Calculated properties

formula; symmetry; system; functional; remark; result; expt.
Zn4MgSSe4; R3m; -; PET-OMat-S+D3(BJ) (machine-learned potential); -; softest optical mode frequency at q = 0 (negative if unstable) 33.13 cm-1; -
Cs2NaInCl6; Fm-3m; (110) surface, 11.1 Å film; HSE06@PBE; -; electron affinity 3.51 eV; -
Li15Si4; I-43d; neutral Li vacancy (13-fold site), 38-atom cell; rSCAN; doubtful; density of electronic states g(E) within roughly 0.4 eV on either side of the Fermi level 0.284 states/eV per atom; -
tungstenite (WS2); P6_3/mmc; two-dimensional crystal, 1 layer thick; r2SCAN+rVV10; -; electron affinity 3.90 eV; WS2 (R3m): electron affinity = 3.62 eV (film, 1 layer, inverse photoemission with UPS)
Se2S; C2; -; PBE+D4; -; volume 23.5 Å³/atom; -
NbTiO4; Cmmm; (100) surface plane, film thickness 13.4 Å; r²SCAN; -; work function φ 4.78 eV; -
Si4GeC; Pm; -; PET-MAD-S 1.6 (machine-learned potential); -; maximum phonon frequency at Γ (simulation cell) 894.4 cm-1; -
PtPdSi2; Pmc21; neutral Pd-on-Si antisite (next to 4 Pd, 2 Pt and 2 Si), 32-atom cell, from the pure elements; GGA-PBE; -; E_form 0.27 eV; -
ScAlN2; R-3m; neutral Al-on-Sc antisite, under +2% of biaxial strain in the (0001) plane ({111} on the underlying cubic axes), 32-atom cell, from the pure elements; MACE-MPA-0+D3(BJ) (machine-learned potential); -; E_form 1.70 eV; -
Hg3SeTe2; P3m1; (11-20) surface plane, film thickness 9.1 Å; GGA-PBE; -; ionization potential 4.93 eV; -
tetragonal SiS2; -; (110) surface plane, film thickness 10.0 Å; HSE06@PBE; -; electron affinity 3.94 eV; -
Zn2SiGeAs4; I-4; -; PBE+D3; -; "theoretical largest spacing between adjacent energy levels near the Fermi level 0.669 eV; theoretical HOMO-LUMO gap 0.669 eV"; -